Simulation summary

We ran DFT (r2SCAN) on Pb2FeNbO6 [P4/mmm] (+0.8% biaxial strain in the (001) plane) and found that its calculated band gap is 0.00 eV. In the lab, unstrained PbFe0.5Nb0.5O3 (perovskite, Cm) shows a band gap of 2.55 eV (powder, UV-Vis spectroscopy).
When 3R-CuInO$_{2}$ (+2.25% biaxial strain in the (11-20) plane) is calculated with PET-OMAD-S (machine-learned potential), the lowest optical phonon at the zone centre (negative if imaginary) is 122.2 cm⁻¹.
We ran PBE+D3(BJ) on CuInBr$_{4}$ [P2/m, No. 10] and found that its volume is 26.6 Å³/atom.
When GeSn5N8 [Pm] (+3% biaxial strain in the (001) plane) is calculated with r2SCAN+rVV10, the calculated smallest direct gap is 0.275 eV.
We ran revPBE on ordered PbS$_{0.5}$Se$_{0.5}$ [R$\bar{3}$m, No. 166] and found that its energy relative to the C2/m structure is -2.90 meV/atom.
We ran rev-vdW-DF2 on ordered GeS$_{0.25}$Se$_{0.75}$ [Pm, No. 6] (+1% uniaxial strain along [001], other dimensions held) (remark: doubtful) and found that its hole mass (harmonic mean over directions) is 0.472 m_e.
We ran PBE+D3(BJ) on HfTiSe4 [P-3m1] and found that its density of states within about 0.2 eV of the Fermi level is 0.200 states/eV per atom.
We ran DFT (PBE) on Na$_{2}$RuO$_{3}$ [C2/m, No. 12] and found that its formation energy is -1.34 eV/atom.
When Tl4AsF [R-3m] (+3% uniaxial strain along [11-20]) is calculated with SevenNet-0 (machine-learned potential), the energy relative to the unstrained cell is -1.134 meV/atom and the uniaxial stress, positive in tension is -0.156 GPa.
When a sheet of Bi$_{3}$SbS$_{3}$Te$_{3}$ is calculated with HSE06@PBE (remark: doubtful), the ionization potential is 6.00 eV.
We ran rev-vdW-DF2 on Sn$_{2}$Si$_{3}$C$_{4}$Ge [P3m1, No. 156] and found that its lattice constant a is 3.168 Å, its lattice constant c is 16.80 Å, its density is 5.029 g/cm³ and its mean distance to the nearest neighbour is 2.042 Å.
When Ta$_{3}$Ag$_{3}$Sn$_{2}$ [P4mm, No. 99] is calculated with PET-OMat-S (machine-learned potential), the elastic constant C44 is 37.70 GPa.